{"compound": "trigonal ordered ZnS₀.₅Se₀.₅", "space_group": "P3m1", "method": "Stillinger-Weber (force field)", "volume [Å³ per atom]": 21.3}
{"compound": "NbO2", "space_group": "Fm-3m", "system": "at 6 GPa", "method": "PBEsol", "volume [Å³ per atom]": 9.9, "experiment": "NbO2 (I41/a) at ambient pressure: volume = 11.72 Å³/atom (diffraction)"}
{"compound": "hexagonal AlB₃N₄", "space_group": "P6̄m2", "system": "at a pressure of 1.5 GPa", "method": "GFN1-xTB (tight binding)", "volume [Å³ per atom]": 10.7}
{"compound": "rhombohedral cobalt zinc telluride CoZnTe₂", "space_group": "R3̄m", "method": "PBE", "volume [Å³ per atom]": 21.8}
{"compound": "orthorhombic Al₂GaP₂As", "space_group": "Imm2", "method": "GFN1-xTB (tight binding)", "volume [Å³ per atom]": 21.9}
{"compound": "orthorhombic SnGe₂WO₈", "space_group": "Cmm2", "method": "PBEsol", "volume [Å³ per atom]": 10.8}
{"compound": "L12 MnNi3", "space_group": "Pm-3m", "system": "-1.5% biaxial strain in the (001) plane", "method": "PBE", "volume [Å³ per atom]": 11.2, "experiment": "unstrained MnNi3 (Pm-3m): volume = 11.60 Å³/atom (diffraction)"}
{"compound": "spinel In₂ZnO₄", "space_group": "Fd3̄m", "method": "MACE-MPA-0 (machine-learned potential)", "volume [Å³ per atom]": 13.2}
{"compound": "trigonal Ge₂Si", "space_group": "P3m1", "system": "+3% (0001) biaxial strain", "method": "GFN1-xTB (tight binding)", "volume [Å³ per atom]": 24.5}
{"compound": "tetragonal yttrium oxychloride", "method": "PBEsol", "volume [Å³ per atom]": 16.4, "experiment": "volume = 16.75 Å³/atom (diffraction)"}
{"compound": "tetragonal ordered Cd₀.₅Hg₀.₅O", "space_group": "P4/mmm", "system": "-1.5% (001) biaxial strain", "method": "PET-OMat-S (machine-learned potential)", "volume [Å³ per atom]": 14.3, "experiment": "unstrained Cd0.5Hg0.5O (C2/m): volume = 15.04 Å³/atom (diffraction)"}
{"compound": "rhombohedral lithium bismuth hafnium oxide LiBiHf₂O₆", "space_group": "R3", "method": "MACE-MPA-0 (machine-learned potential)", "volume [Å³ per atom]": 13.4}